Calculated properties

According to WC, LiCaSb (P4/nmm) (remark: without LO-TO splitting) has a highest-frequency Γ mode without LO–TO splitting of 394 cm^-1.
According to PBE, Cd$_{3}$Hg$_{2}$S$_{3}$Se$_{2}$ (#160) (-1.5% biaxial strain in (0001), no Poisson relaxation) (remark: without LO-TO splitting) has a highest-frequency Γ mode without LO–TO splitting of 278 cm^-1.
According to PET-OMat-S (machine-learned potential), RuCo$_{2}$NiSi$_{8}$ (#10) (remark: without LO-TO splitting) has a highest-frequency Γ mode without LO–TO splitting of 364 cm^-1.
According to PBE+D3, CsRbH2 (R-3m) (remark: without LO-TO splitting) has a highest-frequency Γ mode without LO–TO splitting of 711 cm^-1.
At the PBEsol level, LaSc (P4/mmm) (remark: without LO-TO splitting) shows a highest-frequency Γ mode without LO–TO splitting of 165 cm^-1.
According to PBE, MnCoAlSi (#216) (-0.75% [111] uniaxial strain) (remark: without LO-TO splitting) has a highest-frequency Γ mode without LO–TO splitting of 374 cm^-1.
At the PBEsol level, MgCdH$_{3}$F (#38) (remark: without LO-TO splitting) shows a highest-frequency Γ mode without LO–TO splitting of 1420 cm^-1.
According to PET-MAD-S 1.6 (machine-learned potential), CuAu-type copper indium diselenide (at 0.5 gigapascals) (remark: without LO-TO splitting) has a highest-frequency Γ mode without LO–TO splitting of 207 cm^-1. Experimentally, CuInSe2 (I-42d) at ambient pressure has a highest zone-centre phonon of 212 cm⁻¹ (unpolarised far-infrared reflectivity).
At the GFN1-xTB (tight binding) level, a 2D form of MoSe$_{2}$ (molybdenum diselenide) (+1% in-plane uniaxial strain perpendicular to the shortest lattice vector) (remark: without LO-TO splitting) shows a highest-frequency Γ mode without LO–TO splitting of 301 cm^-1.
According to PET-OMat-S (machine-learned potential), Li$_{2}$Pd (#191) (remark: without LO-TO splitting) has a highest-frequency Γ mode without LO–TO splitting of 469 cm^-1.
At the PET-OMAD-S (machine-learned potential) level, Cd$_{2}$InVAs$_{4}$ (#82) (remark: without LO-TO splitting) shows a highest-frequency Γ mode without LO–TO splitting of 326 cm^-1.
According to PET-OMat-S+D3(BJ) (machine-learned potential), MoSTe (#160) (+2.4% (0001) biaxial strain) (remark: without LO-TO splitting) has a highest-frequency Γ mode without LO–TO splitting of 412 cm^-1.